Calculated properties

formula & space group & system & experiment & functional & remark & result \\
\hline
Mo$_{3}$V$_{4}$ & R-3m & - & - & DFT (PBEsol) & - & elastic constant C33 304.8 GPa; elastic constant C44 95.27 GPa; Poisson's ratio (Hill average) 0.366; longitudinal speed of sound in a polycrystal 6.218 km/s; transverse speed of sound in a polycrystal 2.860 km/s; elastic Debye temperature 399.4 K \\
Ga$_{6}$CdZn$_{2}$W$_{3}$ & Fmmm & - & - & AM05 & doubtful: it includes the strain energy of another functional's geometry & formation energy 0.12 eV/atom \\
FeCo & R-3m & - & FeCo (Pm-3m): saturation moment per atom 2.42 μB (ordered alloy) & r2SCAN meta-GGA & - & magnetic moment 2.41 μB/atom \\
Mo$_{2}$Nb & Cmmm & keeping the WMo$_{2}$ lattice & - & mBEEF & - & density of states within about 0.2 eV of the Fermi level 0.509 states/eV per atom \\
Co$_{5}$Ge & Amm2 & - & - & r2SCAN meta-GGA & - & volume 11.1 Å³/atom \\
AuAg & R-3m & - & - & DFT (PBEsol) & - & volume 16.8 Å³/atom \\
cesium hexafluorohafnate (Cs$_{2}$HfF$_{6}$) & P-3m1 & - & volume 19.65 Å³/atom (diffraction) & optB88-vdW & - & volume 19.1 Å³/atom \\
Cd2Ge2P3Sb & C2 & - & - & DFT (PBEsol) & - & volume 24.1 Å³/atom \\
In3GaAs4 & P-4m2 & +0.75% biaxial strain in the (110) plane & unstrained In3GaAs4 (alloy, F-43m): band gap 0.57 eV (13 K, photoluminescence) & TASK & - & calculated band gap 0.61 eV \\
CdZn$_{3}$Sr$_{2}$O$_{6}$ & C2 & - & - & HISS+SOC & - & calculated band gap 3.38 eV \\
KAs$_{4}$O$_{6}$Br & P6/mmm & keeping the KAs$_{4}$O$_{6}$Cl lattice & - & HSE06+BSE & - & binding energy of the lowest direct exciton 0.757 eV; energy of the lowest bright exciton 3.803 eV; refractive index at 589 nm with excitons 2.143 \\
ordered In$_{0.8}$Al$_{0.2}$Sb & I-4m2 & - & - & MACE-MPA-0+D3(BJ) (machine-learned potential) & - & lowest optical phonon at the zone centre (negative if imaginary) 36.48 cm⁻¹ \\